Calculated properties

WMoSe4, two-dimensional (2D) nanosheet by PBEsol → conduction band minimum below the vacuum level 3.6 eV
CoTiAl [#107] by PBEsol → volume 13 A^3/atom
Ti3Co3Ge2Si [#174], +4.5% shear strain between [11-20] and [1-100] by PBEsol → density of states within about 0.2 eV of the Fermi energy 0.775 states/eV per atom, elastic strain energy 7.456 meV per atom, stress in shear 4.076 GPa
SnGe3Si2N8 [#6] by PBE → calculated lowest direct bandgap 2.030 eV
BiScO3 (bismuth scandate) [#156] by PBEsol → ρ_calc 7.636 g/cm^3, average nearest-neighbor distance ⟨d_NN⟩ 2.212 angstrom, a 3.564 angstrom, average of the 6 shortest interatomic distances from the Bi site 2.400 angstrom
PbGe9 [#44] by PET-OMat-S (machine-learned potential) → minimum optical phonon frequency ω_min at the Γ point (imaginary modes negative) 36.32 cm^-1
CeFeRuP2 [I-4m2] by PBE → ρ_calc 7.763 g/cm^3, average nearest-neighbor distance ⟨d_NN⟩ 2.459 angstrom, a 3.966 angstrom, average of the 4 shortest interatomic distances from the Ru site 2.305 angstrom
Zr2Se3Te [#8], -0.5% biaxial strain in the (100) plane by r2SCAN+D3(BJ) → a 14.39 angstrom, unit-cell parameter b 3.814 angstrom, unit cell dimension c 6.609 angstrom, ρ_calc 5.633 g/cm^3, average nearest-neighbor distance ⟨d_NN⟩ 2.715 angstrom, minimum first-shell distance around Zr 2.667 angstrom
SnSi7C8 [#8] by GFN1-xTB (tight binding) → hole effective mass (harmonic mean over directions) 1.264 m₀
B1 calcium oxide by PBEsol → ρ_calc 3.419 g/cm^3, average nearest-neighbor distance ⟨d_NN⟩ 2.388 angstrom, a 4.776 angstrom, average of the 6 shortest interatomic distances from the O site 2.388 angstrom [measured: density = 3.34 g/cm³ (cubic, 298 K), a = 4.811 Å (cubic)]
Ni2Cu3Al3 [#12], +3% biaxial strain in the (010) plane, other dimensions held by PBEsol → density of states within about 0.2 eV of the Fermi energy 0.371 states/eV per atom, elastic strain energy 16.12 meV per atom, mean in-plane normal stress in the tension-positive convention 6.560 GPa
HfSi2N4 [I-42d] by PET-OMat-S (machine-learned potential) → ΔE_f -1.2 eV per atom
SrHfRu4Si4 [#12], -1.6% biaxial strain in the (010) plane by PBEsol → a 10.14 angstrom, unit-cell parameter b 4.188 angstrom, unit cell dimension c 8.160 angstrom, ρ_calc 8.193 g/cm^3, average nearest-neighbor distance ⟨d_NN⟩ 2.454 angstrom, minimum first-shell distance around Hf 3.023 angstrom
tellurium-I by LDA → volume 31 A^3/atom [measured: volume = 33.99 Å³/atom (diffraction)]
Hg2BiBr [R-3m] by r2SCAN → volume 30 A^3/atom
Zr2S3Se [#156] by rev-vdW-DF2 → ρ_calc 4.224 g/cm^3, average nearest-neighbor distance ⟨d_NN⟩ 2.587 angstrom, a 3.686 angstrom, unit cell dimension c 11.95 angstrom, average of the 6 shortest interatomic distances from the Zr site 2.599 angstrom
Nb4CoP [#124] by PBE → ΔE_f -0.5 eV per atom
CoZrP2 [#129] by PBE → density of states within about 0.2 eV of the Fermi energy 0.641 states/eV per atom, G_H 85.30 GPa, E_VRH 217.3 GPa, elastic stiffness coefficient c11 276.2 GPa, elastic stiffness coefficient c12 100.3 GPa, elastic stiffness coefficient c13 105.2 GPa
L12 PdCu3 [Pm-3m], started as P4/mmm (form 2) by MEAM (force field) → volume 12 A^3/atom [measured: volume = 12.56 Å³/atom (diffraction)]
In4YSc3N8 [#156] by PBEsol → volume 15 A^3/atom
Sr3AsSb [#221] by PBEsol+D3(BJ) → volume 37 A^3/atom
NiAs-type PtSb [#194], +2% biaxial strain in the (11-20) plane, other dimensions held by LDA (VWN) → density of states within about 0.2 eV of the Fermi energy 0.515 states/eV per atom
Ga3AlN4 [#215], -0.5% uniaxial strain along [111] by PBEsol → static relative permittivity 10
In4Al2N5Sb [#8] by r2SCAN → ρ_calc 5.753 g/cm^3, average nearest-neighbor distance ⟨d_NN⟩ 2.047 angstrom, a 21.59 angstrom, unit-cell parameter b 3.282 angstrom, unit cell dimension c 5.792 angstrom, angle between the a and c axes of the conventional cell 97.36 deg
Cd6ZnS7 [#8] by PBEsol → effective mass of electrons 0.12 m₀
Ge8SSe4Te3 [Pm], +4.5% uniaxial strain along [010], other dimensions held by HSE06@PBE → calculated band gap E_g 1.0 eV
InGaN2 [#115], -3% biaxial strain in the (001) plane, other dimensions held by PBE → minimum optical phonon frequency ω_min at the Γ point (imaginary modes negative) 139.7 cm^-1
2H-silicon carbide [#186], started as wurtzite by PET-OMat-S (machine-learned potential) → Debye temperature (elastic) 1146 K [measured: SiC (phase not stated): Debye temperature = 1200 K (298 K)]
cubic BaBiO3 [Fm-3m] by SevenNet-l3i5 (machine-learned potential) → ΔE_f -1.8 eV per atom
MoVSeTe3 [P3m1] by r2SCAN+rVV10 → highest spin moment of any atom 1.151 μB
WSTe, two-dimensional (2D) nanosheet by HSE06 → calculated band gap E_g 1.8 eV
MoSiC2 [#115], +3% biaxial strain in the (001) plane by PBE → density of states within about 0.2 eV of the Fermi energy 0.685 states/eV per atom, Fermi velocity averaged over the Fermi surface 3.783 10⁵ m/s, elastic strain energy 16.86 meV per atom, mean in-plane normal stress in the tension-positive convention 7.502 GPa